DFT results

Sr2H2Po in I4/mmm was studied in r2SCAN, where its electron band mass equals 0.37 mₑ.

CaNi2Si2 in P4/nmm was studied in r2SCAN, where its small-sphere absorption in water over the 400–700 nm range equals 28 μm²/μm³ and its small-sphere absorption in water over the 700–1350 nm range equals 5.6 μm²/μm³.

SrZnF6 in P-1 was studied in r2SCAN, where its volume magnetization μ_0M equals 0.22 T.

Within r2SCAN+rVV10, C9H10AgNO3 in P21 is found to have a b-axis hole effective mass of 1.9 mₑ, an effective mass of holes at 19° to the a-axis of 2.0 mₑ and a hole effective mass at 19° from the normal to the ab plane of 4.1 mₑ.

Within r2SCAN, CaY2Ag2Al7 in R-3m is found to have a bare intraband plasma frequency ħω_p of 3.99 eV, a minimum unscreened plasma energy over polarizations of 3.42 eV, a lowest-energy plasmon of 13.39 eV, a plasmonic quality factor −ε_1/ε_2 at 633 nm of 0.01, an absorptance averaged over the solar spectrum in the opaque limit of 41 % and a luminous transmittance T_lum for a 10 nm thin film of 17 %.

Within r2SCAN+rVV10, CaNpCl6 in C2/m is found to have a magnetization M of 0.00 Bohr magnetons per atom.

Within r2SCAN, lithium hexafluorozirconate in P-31m is found to have an average volume per atom of 10.9 Å3/atom. In experiments on it, the volume is 11.09 Å³/atom (diffraction).

Within r2SCAN, sodium europium molybdate in I-4 is found to have an electron eff. mass (ab plane) of 31 mₑ.

Within r2SCAN, Cr3MnGa2 in P4mm is found to have an average volume per atom of 13.9 Å3/atom.

TaNbWMn in P4mm was studied in r2SCAN, where its incompressibility equals 243 GPa.

Within r2SCAN, BaSr2Ga2Sn2 in Immm is found to have a luminous transmittance T_lum for a 10 nm thin film of 25 %, a spectral extent of optical hyperbolicity of 0.43 eV and a ⟨ε_2^inter⟩ (800–2500 nm) of 8.7.

rubidium hexabromostannate in I4/m was studied in HSE06, where its calculated bandgap energy equals 2.29 eV.

Within r2SCAN shifted to the HSE06 gap+SOC, Pb3Se2Cl2 in C2/m is found to have a long-wavelength limit of the optical refractive index n_∞ of 3.05, an electronic dielectric constant of 9.29, a refractive index at 589 nm of 3.95, a long-wavelength birefringence of 0.628, a birefringence at 589 nm of 1.329 and an E_onset (direct absorption, α = 1/μm) of 1.33 eV.

Within r2SCAN+rVV10, FrPd2Sb in Pmmn is found to have an Im ε_inter at ħω = 0.5 eV of 8.5, an Im ε_inter at ħω = 0.75 eV of 11, an Im ε_inter at ħω = 1 eV of 14, an Im ε_inter at ħω = 1.25 eV of 9.2, an Im ε_inter at ħω = 1.5 eV of 5.2 and an Im ε_inter at ħω = 2 eV of 4.9.

Within r2SCAN, Eu3ReO6(BO3) in P63 is found to have a volume magnetization μ_0M of 1.24 T and a spin polarisation at the Fermi level of 100 %.

monophosphate tungsten bronze W4O10(PO4) was studied in r2SCAN+U, where its shortest P–O bond length equals 1.52 Å and its shortest W–O bond length equals 1.81 Å.

Within r2SCAN, Sr2InTaO6 in P21/c is found to have a m_h* (27° from c) of 2.9 mₑ, a m_h at 27° to the (100) plane normal of 3.1 mₑ and a b-axis hole effective mass of 3.4 mₑ.

Ni2Pt in P1 was studied in r2SCAN, where its formation energy equals -0.08 eV atom⁻¹.

Ta3Nb4Pd in Pmmm was studied in r2SCAN, where its Im ε_inter at ħω = 3 eV equals 16 and its Im ε_inter at ħω = 5 eV equals 16.

Within r2SCAN, NiRuP in F-43m is found to have an average volume per atom of 12.7 Å3/atom.

Within HSE06, BaTe2F10 in C2/c is found to have a calculated bandgap energy of 6.56 eV.

Within r2SCAN+U, CuCoF5 in Immm is found to have a number of electrons in occupied 3d states per Cu atom of 9.1, a copper 3d band centre (filled states only, valence band top at zero) of -2.42 eV, a number of electrons in occupied 3d states per Co atom of 6.7, a cobalt 3d band centre (filled states only, valence band top at zero) of -5.08 eV, a number of electrons in occupied 2p states per F atom of 5.7 and a fluorine 2p band centre (filled states only, valence band top at zero) of -2.99 eV.

Nb7S12 in C2/m was studied in r2SCAN+rVV10, where its shear modulus equals 32.5 GPa, its modulus of elasticity equals 83.7 GPa, its Poisson's ratio ν equals 0.29, its volumetric mass density equals 4.80 g/cm^3, its bulk modulus of elasticity equals 59.4 GPa and its universal anisotropy index (5G_V/G_R + K_V/K_R − 6) equals 6.0.

LiBaCeTe3 in Cmcm was studied in r2SCAN+rVV10, where its average QTAIM charge of Li equals 0.87 e, its average QTAIM charge of Ba equals 1.44 e, its average QTAIM charge of Ce equals 1.69 e and its average QTAIM charge of Te equals -1.33 e.

Within HSE06, RbTh2(PO4)3 in C2/c is found to have a calculated bandgap energy of 6.97 eV.

Within r2SCAN, PtSbAs in P21/c is found to have an average QTAIM atomic volume of Pt of 21.4 Å^3, an average QTAIM atomic volume of Sb of 22.4 Å^3 and an average QTAIM atomic volume of As of 19.8 Å^3.

CsBr2F in P4/mmm was studied in r2SCAN+rVV10, where its average QTAIM atomic volume of Cs equals 35.9 Å^3, its average QTAIM atomic volume of Br equals 36.3 Å^3 and its average QTAIM atomic volume of F equals 14.4 Å^3.

rubidium indium molybdate in Pnma was studied in r2SCAN, where its magnitude of e²qQ/h at the In site equals 24.3 MHz and its highest In NQR frequency equals 3.77 MHz.

Within r2SCAN, Li3US4 in I4/mmm is found to have a shear modulus of 35.4 GPa, a modulus of elasticity of 86.9 GPa, a Poisson's ratio ν of 0.23, a volumetric mass density of 4.29 g/cm^3, a bulk modulus of elasticity of 50.8 GPa and a universal anisotropy index (5G_V/G_R + K_V/K_R − 6) of 0.51.

PdRuO4 in Cmmm was studied in r2SCAN, where its Im ε_inter at ħω = 3 eV equals 9.0 and its Im ε_inter at ħω = 5 eV equals 7.0.

Within r2SCAN+U shifted to the HSE06 gap, RbLuNiO3 in Cmcm is found to have a n_a(589 nm) of 1.90, a real part of the refractive index for E ∥ b at 589 nm of 1.80 and a n_c(589 nm) of 1.94.

BaTi4(PO4)6 in R-3 was studied in HSE06, where its calculated bandgap energy equals 4.65 eV.